{"compound": "Zn5SeTe4", "space_group": "I-4, no. 82", "method": "r2SCAN", "lowest ω_opt(Γ) (< 0 if imaginary) [cm-1]": 66.39, "isotropic average of the lattice thermal conductivity tensor at 300 K [W/m-K]": 11.71, "basal-plane (⊥ c) lattice thermal conductivity at T = 300 K [W/m-K]": 11.60, "κph ∥ c at 300 K [W/m-K]": 11.95, "average κL at 300 K (isotopically pure) [W/m-K]": 12.09}
{"compound": "TiPd2", "space_group": "Immm, no. 71", "method": "SCAN+rVV10", "remark": "doubtful: it includes the strain energy of another functional's geometry", "formation energy from the elements [eV/atom]": -0.73}
{"compound": "PdPt5Cu2", "space_group": "I4/mmm", "method": "PBEsol", "remark": "doubtful", "DOS near EF (about ±0.4 eV) [states/eV per atom]": 0.876}
{"compound": "TiW2C2", "space_group": "Immm, no. 71", "method": "SevenNet-0 (machine-learned potential)", "remark": "without LO-TO splitting", "highest-frequency Γ mode without LO–TO splitting [cm-1]": 562}
{"compound": "TiSi2C3", "space_group": "P3m1, no. 156", "system": "uniaxial [0001] strain of -3%, laterally clamped", "method": "TM", "E_strained − E_unstrained [meV atom⁻¹]": 14.07, "uniaxial stress (tension positive) [GPa]": -13.53}
{"compound": "Hf2N2O", "space_group": "I4/mmm, no. 139", "method": "HSE06", "calculated energy gap [eV]": 3.01}
{"compound": "CdBiS2Br", "space_group": "C2/m, no. 12", "method": "r2SCAN", "lattice parameter a [Å]": 13.07, "b [Å]": 4.030, "lattice constant c [Å]": 9.653, "density [g/cm³]": 6.080, "⟨dNN⟩ [Å]": 2.648, "β angle of the conventional unit cell [deg]": 91.58, "lab value": "a = 12.977 Å (293.15 K, X-ray diffraction, on the paper's own axes)"}
{"compound": "Sr2RhAg", "space_group": "P4/mmm", "method": "MS2", "mean atomic volume [Å³/atom]": 26.2}
{"compound": "Ga2BP3", "space_group": "P3m1, no. 156", "method": "PET-OMAD-S (machine-learned potential)", "elastic stiffness c44 [GPa]": 52.53, "νH": 0.255, "Vickers hardness predicted by an empirical model [GPa]": 8.619, "polycrystalline longitudinal sound velocity [km s⁻¹]": 6.638, "speed of sound (shear waves, polycrystal) [km s⁻¹]": 3.806, "θD from the mean sound velocity [K]": 488.8}
{"compound": "GaAl3N4", "space_group": "P-43m, no. 215", "method": "B3LYP", "calculated energy gap [eV]": 5.30, "lab value": "Al0.75Ga0.25N (alloy, wurtzite, P63mc): band gap 5.25 eV (film, 300 K, deep-UV photoluminescence)"}
{"compound": "PtAg3", "space_group": "Pm-3m", "system": "+1% uniaxial strain along [111]", "method": "AM05", "DOS near EF (about ±0.2 eV) [states/eV per atom]": 0.331, "mean Fermi speed [10⁵ m/s]": 8.521, "E_strained − E_unstrained [meV atom⁻¹]": 0.685, "uniaxial stress (tension positive) [GPa]": 1.560}
{"compound": "La2Pt2Zn", "space_group": "Immm, no. 71", "method": "r2SCAN", "θD from the mean sound velocity [K]": 191.5}
{"compound": "Fe4Ga3", "space_group": "I4/mmm, no. 139", "system": "in the unit cell of Fe4Al3", "method": "r2SCAN", "lowest ω_opt(Γ) (< 0 if imaginary) [cm-1]": 100.7}
{"compound": "Rh3Si2", "space_group": "C2/m", "method": "HSE06", "calculated energy gap [eV]": 0.00}
{"compound": "Nb2RuNi", "space_group": "P4/mmm", "method": "HSE06", "θD from the mean sound velocity [K]": 328.6}
{"compound": "Ba2Ag5LaSe5S", "space_group": "Cm, no. 8", "system": "-0.5% (010) biaxial strain", "method": "TASK", "calculated energy gap [eV]": 2.24}